Ca<sub>4</sub>LaZn<sub>5</sub> in P4/mmm, tetragonal by DFT (r2SCAN) => magnetic moment 0.0 μ_B/atom
Ni<sub>3</sub>RhGa<sub>4</sub> in I4/mmm, tetragonal by DFT (r2SCAN) => magnetic moment 0.0 μ_B/atom
Ba<sub>2</sub>Cu<sub>2</sub>Te<sub>4</sub>O<sub>11</sub>Br<sub>2</sub> in P-1, triclinic by DFT (r2SCAN) => magnetic moment 0.0 μ_B/atom
FeNi<sub>15</sub>Cu<sub>4</sub> in P4/mmm, tetragonal by DFT (r2SCAN) => magnetic moment 0.6 μ_B/atom
AgCdMnCl<sub>6</sub> in P-31c, trigonal by r²SCAN+U => magnetic moment 0.4 μ_B/atom
Li<sub>3</sub>NpPu<sub>2</sub>Te<sub>6</sub> in C2/m, monoclinic by r²SCAN+rVV10 => magnetic moment 1.2 μ_B/atom
Ti<sub>6</sub>PtBi in Pm-3, cubic by DFT (r2SCAN) => magnetic moment 0.0 μ_B/atom
HgWCl<sub>4</sub> in P-1, triclinic by r²SCAN+U+rVV10 => magnetic moment 0.0 μ_B/atom
Ca<sub>2</sub>MgMnSe<sub>4</sub> in P2/m, monoclinic by DFT (r2SCAN) => magnetic moment 0.0 μ_B/atom
L21 Fe<sub>2</sub>MnSi by DFT (r2SCAN) => magnetic moment 0.0 μ_B/atom [measured: saturation moment per atom 0.65 μB (magnetization)]
Mg<sub>2</sub>Ni<sub>21</sub>B<sub>6</sub> in Fm-3m, cubic by DFT (r2SCAN) => magnetic moment 0.0 μ_B/atom
LiCaMnF6 in C2/c by r²SCAN+U => magnetic moment 0.4 μ_B/atom
Sr2TiPd3As4 in P-4m2 by DFT (r2SCAN) => magnetic moment 0.0 μ_B/atom
Rb<sub>2</sub>MnF<sub>6</sub> in P6<sub>3</sub>mc, hexagonal by r²SCAN+U => magnetic moment 0.3 μ_B/atom
C<sub>6</sub>H<sub>20</sub>CuN<sub>10</sub> in P-1, triclinic by r²SCAN+rVV10 => magnetic moment 0.0 μ_B/atom
Ba5Hg in C2/m by DFT (r2SCAN) => magnetic moment 0.0 μ_B/atom
Tl<sub>2</sub>NiAsF<sub>6</sub> in P-1, triclinic by r²SCAN+U => magnetic moment 0.0 μ_B/atom
CeAm<sub>3</sub>O<sub>8</sub> in R-3m, rhombohedral by DFT (r2SCAN) => magnetic moment 1.2 μ_B/atom
Cs<sub>6</sub>Ni<sub>5</sub>F<sub>16</sub> in Cmce, orthorhombic by r²SCAN+U => magnetic moment 0.0 μ_B/atom
Sc<sub>5</sub>Co<sub>2</sub>Ge in I4/mcm, tetragonal by DFT (r2SCAN) => magnetic moment 0.0 μ_B/atom
Fe<sub>4</sub>NiRh in C2/m, monoclinic by DFT (r2SCAN) => magnetic moment 2.3 μ_B/atom
La<sub>5</sub>Sb in Cmmm, orthorhombic by DFT (r2SCAN) => magnetic moment 0.0 μ_B/atom
Y<sub>12</sub>Al<sub>7</sub>P in I4/mcm, tetragonal by DFT (r2SCAN) => magnetic moment 0.1 μ_B/atom
MnRh<sub>4</sub>Zn<sub>5</sub> in C2/m, monoclinic by DFT (r2SCAN) => magnetic moment 0.0 μ_B/atom